Compound & Symmetry & System & measured & Functional & Remark & Result \\
\hline
PbSn & P4/mmm & - & - & r2SCAN+D3(BJ) & - & ΔHf 0.15 eV atom⁻¹ \\
ZrS & P4/nmm & -0.75% biaxial strain in the (001) plane & unstrained ZrS (P4/nmm): volume = 19.88 Å³/atom (diffraction) & SevenNet-l3i5 (machine-learned potential) & - & average volume per atom 18.0 Å³/atom \\
DyMn2Si2 & I4/mmm & - & a = 3.923, c = 10.453 Å (ThCr2Si2 type, powder, X-ray diffraction) & DFT (PBEsol) & - & unit cell dimension a 3.852 Å; lattice constant c 10.14 Å; crystal density 7.253 g/cc; average nearest-neighbor distance 2.461 Å \\
MgCdZnSe3 & P3m1 & - & - & MACE-MPA-0 (machine-learned potential) & - & average volume per atom 27.0 Å³/atom \\
yttrium scandate & P63/mmc & - & - & DFT (PBEsol) & - & average volume per atom 13.3 Å³/atom \\
ordered AlSb0.5As0.5 & P-4m2 & - & - & r2SCAN0 & - & calculated Eg^dir 2.216 eV \\
BaSr2Sn3O9 & P-3m1 & - & - & rigid-ion Morse (force field) & - & G_VRH 92.13 GPa; VRH Young's modulus 230.6 GPa; C11 277.9 GPa; C12 92.96 GPa; C13 93.46 GPa; C33 275.7 GPa \\
kesterite-type CZTS & - & [001] axis strained uniaxially by -0.75% & unstrained Cu2ZnSnS4 (I-4): volume = 20.02 Å³/atom (293 K, diffraction) & SevenNet-0 (machine-learned potential) & - & average volume per atom 20.3 Å³/atom \\
chalcopyrite AgInSe2 & I-42d & - & - & DFT (PBE) & - & frequency of the lowest Γ-point optical mode (negative values denote imaginary frequencies) 29.05 cm⁻¹ \\
ordered LiCl0.75Br0.25 & Cmmm & [100] axis strained uniaxially by -2% & - & DFT (PBE) & without LO-TO splitting & highest phonon wavenumber at q = 0 (without LO–TO splitting) 400 cm⁻¹ \\
Ti3Sn3N8 & P-6 & - & - & PET-OMAD-S (machine-learned potential) & - & ΔHf -0.59 eV atom⁻¹ \\
chromium(II) orthosilicate & Fddd & [001] axis strained uniaxially by -3% & - & DFT (PBE) & - & total magnetic moment per atom 0.00 μ_B/atom \\
ordered Mg0.2Zn0.8O & R-3m & -0.5% biaxial strain parallel to (0001) & - & r2SCAN meta-GGA & - & ΔE vs. the undeformed cell 0.589 meV atom⁻¹; average in-plane normal stress (+ tensile, − compressive) -1.863 GPa \\
cubic Ba2BiTaO6 & - & - & - & DFT (PBE) & - & harmonic average of the effective mass of holes over crystal directions 0.368 m₀ \\
TaVN2 & Cm & - & - & r2SCAN+rVV10 & - & DOS near EF (about ±0.2 eV) 0.397 states/eV per atom \\
wurtzite indium antimonide & - & starting from the wurtzite structure & InSb (ZnS type, F-43m): formation enthalpy = -30.7 kJ/mol (298 K) & r2SCAN+SOC & - & ΔHf -0.24 eV atom⁻¹ \\
ZrSiC2 & P63mc & - & - & DFT (PBE) & - & average volume per atom 13.5 Å³/atom \\
CdSnSb2 & R3m & -4.5% biaxial strain parallel to (0001) & - & SevenNet-l3i5 (machine-learned potential) & - & ΔE vs. the undeformed cell 20.80 meV atom⁻¹; average in-plane normal stress (+ tensile, − compressive) -2.082 GPa \\
wurtzite AlAs & P63mc & - & AlAs (F-43m): formation enthalpy = -120 kJ/mol (298 K, thermochemical tables) & DFT (PBE) & - & ΔHf -0.48 eV atom⁻¹ \\
Pb2SnZrO6 & Fm-3m & - & - & DFT (PBE) & doubtful & harmonic average of the effective mass of holes over crystal directions 1.610 m₀ \\
ordered InP0.25As0.25Sb0.5 & P3m1 & ε_biax = -2.25% in the (0001) plane, all other strains zero & - & r2SCAN meta-GGA & - & ΔE vs. the undeformed cell 12.71 meV atom⁻¹; average in-plane normal stress (+ tensile, − compressive) -3.039 GPa \\
CuNi4GaSe8 & F-43m & -0.75% biaxial strain in the (110) plane & - & DFT (PBEsol) & - & DOS near EF (about ±0.4 eV) 0.580 states/eV per atom; ΔE vs. the undeformed cell 1.037 meV atom⁻¹ \\
SiO2 & P6222 & +2% biaxial strain in the (10-10) plane & unstrained SiO2 (P6222): volume = 13.23 Å³/atom (diffraction) & rigid-ion Morse (force field) & - & average volume per atom 14.1 Å³/atom \\
CdMn3Te4 & R3m & +2.4% biaxial strain in the (0001) plane & - & DFT (PBE) & - & unit cell dimension a 4.671 Å; lattice constant c 43.40 Å; crystal density 4.785 g/cc; average nearest-neighbor distance 2.777 Å; shortest Cd–neighbor distance in the first coordination shell 2.872 Å; maximum distance from Cd to its first-shell neighbors 2.873 Å \\
ordered GaP0.5Sb0.5 & P-4m2 & - & - & DFT-LDA & without LO-TO splitting & highest phonon wavenumber at q = 0 (without LO–TO splitting) 338 cm⁻¹ \\
ordered K0.5Li0.5BiO3 & R32 & - & - & DFT (PBEsol) & - & unit cell dimension a 5.745 Å; lattice constant c 14.27 Å; crystal density 6.841 g/cc; average nearest-neighbor distance 2.154 Å \\
tungsten mononitride & P63/mmc & [1-100] axis strained uniaxially by +2.25% & - & DFT (PBE) & - & average transverse strain -0.539 % \\
VWCN & P3m1 & on the lattice of NbWCN & - & DFT (PBE) & - & DOS near EF (about ±0.2 eV) 0.188 states/eV per atom; average electron speed at the Fermi level 2.517 10⁵ m/s \\
TaNb2MoCo8 & R3m & -1% biaxial strain parallel to (0001) & - & DFT (PBEsol) & doubtful & total magnetic moment per atom 0.05 μ_B/atom \\
Zr2TiGeO8 & Cm & +3% biaxial strain parallel to (100) & - & WC & - & calculated Eg^dir 3.453 eV \\
ordered Ga0.5Al0.5N & P3m1 & -0.75% biaxial strain parallel to (11-20) & - & DFT (PBE) & - & electron effective mass 0.23 m₀ \\
SiC3O8 & C2 & - & - & r2SCAN meta-GGA & - & electron effective mass 2.30 m₀ \\